Simulation summary

Q: What does r2SCAN give for Ti3Nb2Mn5 (R-3m)?
A: The largest atomic moment is 2.85 μB, the magnetisation is 0.26 T and the size of the spin polarisation at Fermi level is 8 %.

Q: What does PBEsol give for Zr<sub>6</sub>Co<sub>2</sub>C<sub>5</sub>N (Pmmm, no. 47)?
A: The largest atomic moment is 0.97 μB, the magnetisation is 0.00 T, the size of the spin polarisation at Fermi level is 0.00 % and the lead of parallel spins over the best other order is -17 meV per magnetic atom.

Q: What does r²SCAN+rVV10 give for BiGa<sub>2</sub>O<sub>5</sub> (P4/nmm, no. 129) (remark: the magnetic order is undecided)?
A: The largest atomic moment is 0.33 μB, the magnetisation is 0.12 T, the size of the spin polarisation at Fermi level is 97 % and the lead of parallel spins over the best other order is 2 meV per magnetic atom.

Task: estimate the r²SCAN+rVV10 result for BiCrBPTe<sub>6</sub> (P-1, no. 2) (remark: the magnetic order is undecided).
Answer: largest atomic moment 3.09 μB

Q: What does r2SCAN give for Y<sub>2</sub>ZnRuO<sub>6</sub> (P2<sub>1</sub>/m, no. 11)?
A: The largest atomic moment is 1.10 μB, the magnetisation is 0.00 T and the lead of parallel spins over the best other order is -3 meV per magnetic atom.

Task: estimate the r2SCAN result for ZnFe<sub>2</sub>GeN<sub>4</sub> (I-42m, no. 121).
Answer: largest atomic moment 3.38 μB, magnetisation 0.00 T and lead of parallel spins over the best other order -578 meV per magnetic atom

Task: estimate the r2SCAN result for Fe<sub>2</sub>AlSn (P6/mmm, no. 191) (remark: the magnetic order is undecided).
Answer: largest atomic moment 2.41 μB, magnetisation 0.37 T, size of the spin polarisation at Fermi level 30 % and lead of parallel spins over the best other order -18 meV per magnetic atom

Q: What does r2SCAN give for Mo4Fe3Si5 (Amm2)?
A: The largest atomic moment is 1.55 μB, the magnetisation is 0.00 T, the size of the spin polarisation at Fermi level is 0.00 % and the lead of parallel spins over the best other order is -11 meV per magnetic atom.

Q: What does r2SCAN give for Fe<sub>2</sub>IrPd (R-3m, no. 166)?
A: The largest atomic moment is 3.14 μB, the magnetisation is 0.00 T, the size of the spin polarisation at Fermi level is 0.00 % and the lead of parallel spins over the best other order is -65 meV per magnetic atom.

Q: What does r²SCAN+rVV10 give for Fe<sub>3</sub>Sb<sub>2</sub> (C2/m, no. 12) (remark: the magnetic order is undecided)?
A: The largest atomic moment is 2.82 μB, the magnetisation is 0.00 T and the size of the spin polarisation at Fermi level is 0.00 %.

Task: estimate the r2SCAN result for FeO (P21/c).
Answer: largest atomic moment 3.34 μB, magnetisation 0.00 T and lead of parallel spins over the best other order -30 meV per magnetic atom
Measurements on FeO (Fm-3m) find an ordered moment of 4.03 μB (for Fe, for the composition Fe₀.₉₉O, at 8 K, by neutron diffraction, on a powder).

Task: estimate the r2SCAN result for V<sub>3</sub>Cu<sub>4</sub> (I4/mmm, no. 139).
Answer: largest atomic moment 1.33 μB, magnetisation 0.00 T, size of the spin polarisation at Fermi level 0.00 % and lead of parallel spins over the best other order -51.2 meV per magnetic atom